## 2H-SnS2 (P-3m1), +1.6% biaxial strain in the (10-10) plane
HSE06+D3 results
cell length c: 6.174 Å
density: 4.220 g/cm^3
⟨d_NN⟩: 2.545 Å
minimum distance from Sn to its nearest neighbors: 2.545 Å
first-shell Sn bond distance (max.): 2.573 Å
perpendicular strain ε_⊥ along the (10-10) normal: -0.490 %
experimental value: unstrained SnS2 (1T layered, P-3m1): a = 3.65, c = 5.9 Å; unstrained SnS2 (P-3m1): density = 4.47 g/cm³

## Pd3Au (I4/mmm), -0.75% biaxial strain in the (100) plane
r2SCAN meta-GGA results
cell length c: 7.861 Å
density: 13.82 g/cm^3
⟨d_NN⟩: 2.779 Å
minimum distance from Au to its nearest neighbors: 2.784 Å
first-shell Au bond distance (max.): 2.810 Å
perpendicular strain ε_⊥ along the (100) normal: 1.256 %

## ZnTiF6 (C2/m)
DFT (PBEsol) results
remark: doubtful
cell length c: 5.384 Å

## LaAgTe (P4/nmm), -1.5% uniaxial strain along [100]
r2SCAN meta-GGA results
cell length c: 8.996 Å
density: 6.996 g/cm^3
⟨d_NN⟩: 3.206 Å
minimum distance from La to its nearest neighbors: 3.238 Å
first-shell La bond distance (max.): 3.352 Å
average strain perpendicular to the loading direction: 0.578 %

## Lu2RuNi3 (R-3m), -3.6% biaxial strain in the (10-10) plane
r2SCAN meta-GGA results
cell length c: 12.22 Å
density: 11.98 g/cm^3
⟨d_NN⟩: 2.574 Å
minimum distance from Ru to its nearest neighbors: 2.486 Å
first-shell Ru bond distance (max.): 2.502 Å
perpendicular strain ε_⊥ along the (10-10) normal: 3.931 %

## MgCdSi2As4 (I-4), +2.4% uniaxial strain along [110]
r2SCAN meta-GGA results
cell length c: 10.65 Å
density: 4.291 g/cm^3
⟨d_NN⟩: 2.430 Å
minimum distance from Mg to its nearest neighbors: 2.615 Å
first-shell Mg bond distance (max.): 2.636 Å
average strain perpendicular to the loading direction: -0.803 %

## GaBP2 (R3m), -1.5% uniaxial strain along [1-100]
r2SCAN+D3(BJ) results
cell length c: 17.58 Å
density: 3.828 g/cm^3
⟨d_NN⟩: 2.058 Å
minimum distance from P to its nearest neighbors: 1.955 Å
first-shell P bond distance (max.): 2.325 Å
average strain perpendicular to the loading direction: 0.260 %

## kesterite Cu2ZnGeS4 (I-4), +1.5% biaxial strain in the (110) plane
HSE06 hybrid DFT results
cell length c: 10.72 Å
density: 4.231 g/cm^3
⟨d_NN⟩: 2.284 Å
minimum distance from Zn to its nearest neighbors: 2.354 Å
first-shell Zn bond distance (max.): 2.363 Å
perpendicular strain ε_⊥ along the (110) normal: -1.029 %
experimental value: unstrained Cu2ZnGeS4 (I-4): a = 5.342, c = 10.51 Å (X-ray diffraction); unstrained Cu2ZnGeS4 (orthorhombic wurtz-stannite, Pmn21): density = 4.35 g/cm³ (calculated from X-ray cell)

## ZnAlPS (R3m), +2% biaxial strain in the (10-10) plane
r2SCAN meta-GGA results
cell length c: 19.12 Å
density: 3.146 g/cm^3
⟨d_NN⟩: 2.342 Å
minimum distance from S to its nearest neighbors: 2.331 Å
first-shell S bond distance (max.): 2.408 Å
perpendicular strain ε_⊥ along the (10-10) normal: -1.387 %

## CMo2 (P-3m1), +0.75% biaxial strain in the (10-10) plane
r2SCAN meta-GGA results
cell length c: 4.682 Å
density: 8.953 g/cm^3
⟨d_NN⟩: 2.110 Å
minimum distance from Mo to its nearest neighbors: 2.110 Å
first-shell Mo bond distance (max.): 2.121 Å
perpendicular strain ε_⊥ along the (10-10) normal: -0.525 %
experimental value: unstrained CMo2 (CMo2 type, hexagonal, P-3m1): density = 9.06 g/cm³ (x-ray); unstrained CMo2 (CMo2 type, pseudohexagonal, P-3m1): a = 3.002, c = 4.729 Å

## Cd2Zn3S2Se3 (R3m), -2% biaxial strain in the (11-20) plane
HSE06 hybrid DFT results
cell length c: 49.27 Å
density: 5.096 g/cm^3
⟨d_NN⟩: 2.430 Å
minimum distance from Cd to its nearest neighbors: 2.505 Å
first-shell Cd bond distance (max.): 2.611 Å
perpendicular strain ε_⊥ along the (11-20) normal: 1.812 %

## β-cristobalite SiO2 (I-42d), +2% uniaxial strain along [100]
HSE06 hybrid DFT results
cell length c: 7.293 Å
density: 2.095 g/cm^3
⟨d_NN⟩: 1.608 Å
minimum distance from O to its nearest neighbors: 1.607 Å
first-shell O bond distance (max.): 1.610 Å
experimental value: unstrained SiO2 (phase not stated): density = 2.65 g/cm³ (crystalline); unstrained SiO2 (β-cristobalite, I-42d): a = 5.07, c = 7.17 Å

## Sr4Te3 (R-3m), +2% uniaxial strain along [11-20]
r2SCAN meta-GGA results
cell length c: 45.84 Å
density: 4.155 g/cm^3
⟨d_NN⟩: 3.331 Å
minimum distance from Te to its nearest neighbors: 3.323 Å
first-shell Te bond distance (max.): 3.362 Å
average strain perpendicular to the loading direction: -0.511 %

## Sn3S2BrCl (Cm)
DFT (PBEsol) results
remark: doubtful
cell length c: 7.790 Å
lattice angle β of the conventional cell: 101.0 degrees

## beta-PbO2 (P42/mnm), +1.2% biaxial strain in the (100) plane
DFT (PBEsol) results
cell length c: 3.454 Å
density: 9.273 g/cm^3
⟨d_NN⟩: 2.169 Å
minimum distance from O to its nearest neighbors: 2.169 Å
first-shell O bond distance (max.): 2.194 Å
perpendicular strain ε_⊥ along the (100) normal: -1.924 %
experimental value: unstrained PbO2 (rutile, P42/mnm): a = 4.946, c = 3.379 Å; unstrained PbO2 (β, P42/mnm): density = 9.375 g/cm³ (single crystal)

## rhombohedral Al4C3 (R-3m), -1.5% biaxial strain in the (11-20) plane
r2SCAN meta-GGA results
cell length c: 24.55 Å
density: 3.056 g/cm^3
⟨d_NN⟩: 1.940 Å
minimum distance from C to its nearest neighbors: 1.892 Å
first-shell C bond distance (max.): 2.166 Å
perpendicular strain ε_⊥ along the (11-20) normal: 0.789 %
experimental value: unstrained Al4C3 (D71, R-3m): density = 2.95 g/cm³; unstrained Al4C3 (D7_1, R-3m): a = 3.32, c = 24.95 Å

## In3NAs2 (P3m1), +1% biaxial strain in the (10-10) plane
r2SCAN meta-GGA results
cell length c: 10.17 Å
density: 5.835 g/cm^3
⟨d_NN⟩: 2.407 Å
minimum distance from In to its nearest neighbors: 2.170 Å
first-shell In bond distance (max.): 2.662 Å
perpendicular strain ε_⊥ along the (10-10) normal: -0.974 %

## Hg4ZnS5 (I-4m2), +1% uniaxial strain along [100]
r2SCAN meta-GGA results
cell length c: 29.23 Å
density: 6.919 g/cm^3
⟨d_NN⟩: 2.504 Å
minimum distance from Hg to its nearest neighbors: 2.559 Å
first-shell Hg bond distance (max.): 2.564 Å
average strain perpendicular to the loading direction: -0.356 %

## scheelite-type ScVO4 (I41/a), -2% biaxial strain in the (110) plane
r2SCAN meta-GGA results
cell length c: 10.41 Å
density: 4.320 g/cm^3
⟨d_NN⟩: 1.802 Å
minimum distance from V to its nearest neighbors: 1.709 Å
first-shell V bond distance (max.): 1.749 Å
perpendicular strain ε_⊥ along the (110) normal: 2.450 %
experimental value: unstrained ScVO4 (I41/amd): density = 3600 kg/m³

## GeSnS3Te (P3m1), -0.5% biaxial strain in the (0001) plane
r2SCAN+D3(BJ) results
remark: doubtful: two programs disagree under rVV10
cell length c: 12.24 Å
perpendicular strain ε_⊥ along the (0001) normal: 0.375 %

## Lu2C3N6 (R-3c), -0.8% uniaxial strain along [1-100]
r2SCAN meta-GGA results
cell length c: 29.48 Å
density: 4.684 g/cm^3
⟨d_NN⟩: 1.413 Å
minimum distance from N to its nearest neighbors: 1.221 Å
first-shell N bond distance (max.): 1.221 Å
average strain perpendicular to the loading direction: 0.264 %
experimental value: unstrained Lu2C3N6 (R-3c): a = 6.267, c = 29.367 Å (293 K, diffraction)

## ZnSiN2 (R-3m), -0.5% uniaxial strain along [11-20]
r2SCAN meta-GGA results
cell length c: 14.92 Å
density: 5.906 g/cm^3
⟨d_NN⟩: 1.980 Å
minimum distance from Si to its nearest neighbors: 1.909 Å
first-shell Si bond distance (max.): 1.920 Å
average strain perpendicular to the loading direction: 0.103 %

## Ba2LaNbO6 (I4/m), +1.6% uniaxial strain along [100]
HSE06 hybrid DFT results
cell length c: 8.707 Å
density: 6.199 g/cm^3
⟨d_NN⟩: 2.184 Å
minimum distance from La to its nearest neighbors: 2.360 Å
first-shell La bond distance (max.): 2.397 Å
average strain perpendicular to the loading direction: -0.474 %

## Al7N2P4As (R3m)
r2SCAN meta-GGA results
remark: doubtful: two programs disagree under PBEsol
cell length c: 63.65 Å